Simulation summary

Task: estimate the HISS result for AuNb (P4/mmm).
Answer: cell volume per atom 17.2 A^3/atom

Q: What does r²SCAN give for Ga₂V₅ZrN₂ (Amm2)?
A: The cell volume per atom is 12.6 A^3/atom.

Q: What does GGA-PBEsol give for Pb₂SeTe (Pmmn)?
A: The cell volume per atom is 30.9 A^3/atom.

Q: What does AM05 give for strontium titanate (SrTiO₃) (R3̄c)?
A: The cell volume per atom is 11.9 A^3/atom.
In the lab, SrTiO3 (Pm-3m) shows a volume of 11.91 Å³/atom (diffraction).

Q: What does r²SCAN give for ZrTa3Ga2 (Fmm2)?
A: The cell volume per atom is 17.5 A^3/atom.

Q: What does PET-OMat-S (machine-learned potential) give for AlIn₂ScN₄ (R3̄m)?
A: The cell volume per atom is 11.5 A^3/atom.

Q: What does PET-OMat-S (machine-learned potential) give for ZnWTa₂ (P4/mmm)?
A: The cell volume per atom is 16.7 A^3/atom.

Q: What does GGA-PBEsol give for Na2Ti2O5 (C2/m)?
A: The cell volume per atom is 13.5 A^3/atom.

Q: What does HSE give for InGa3N3As (Cm) (+1% biaxial strain in the (010) plane)?
A: The cell volume per atom is 14.9 A^3/atom.

Q: What does HSE give for SnC₅Si₂ (Amm2)?
A: The cell volume per atom is 13.0 A^3/atom.

Q: What does GGA-PBEsol give for Ni₂HfP₂ (I4/mmm)?
A: The cell volume per atom is 12.6 A^3/atom.

Q: What does BEEF-vdW give for Hf₂AsTe₂ (C2/m)?
A: The cell volume per atom is 26.9 A^3/atom.

Q: What does HSE give for WTiCAs (P6₃mc)?
A: The cell volume per atom is 13.0 A^3/atom.

Q: What does PET-OMat-S+D3(BJ) (machine-learned potential) give for Ga₂CuLiSe₂S₂ (C2) (+1.2% (010) biaxial strain)?
A: The cell volume per atom is 20.5 A^3/atom.

Task: estimate the r²SCAN result for BiMgK (P4/nmm) (external pressure of 8 GPa).
Answer: cell volume per atom 27.2 A^3/atom

Q: What does r²SCAN give for Pd₂HfMg (Fm3̄m) (+2% (111) biaxial strain)?
A: The cell volume per atom is 17.4 A^3/atom.

Task: estimate the HSE06+D3(BJ) result for Sn₄S₅Se₃ (Pm).
Answer: cell volume per atom 22.9 A^3/atom

Task: estimate the BEEF-vdW result for CdZnCo₄Zr₂Hf₂ (C2).
Answer: cell volume per atom 16.5 A^3/atom

Q: What does SG4 give for VTa2NbC4 (Pmmm)?
A: The cell volume per atom is 10.5 A^3/atom.

Q: What does EAM (force field) give for Cu (Fm-3m) (+2% uniaxial strain along [110])?
A: The cell volume per atom is 11.9 A^3/atom.
Experimentally, unstrained Cu (Fm-3m) has a volume of 11.81 Å³/atom (diffraction).

Task: estimate the r²SCAN result for Li2O (Pnma) (+0.5% uniaxial strain along [010]).
Answer: cell volume per atom 7.6 A^3/atom
Experiment gives unstrained Li2O (Fm-3m) a volume of 8.22 Å³/atom (diffraction).

Task: estimate the r²SCAN result for MnGe4 (Im-3m).
Answer: cell volume per atom 18.7 A^3/atom

Task: estimate the MACE-MPA-0 (machine-learned potential) result for Al₂GaInAs₂Sb₂ (P2).
Answer: cell volume per atom 28.0 A^3/atom

Q: What does PET-OMAD-S (machine-learned potential) give for Ag₂La₂O₅ (C2/m)?
A: The cell volume per atom is 15.0 A^3/atom.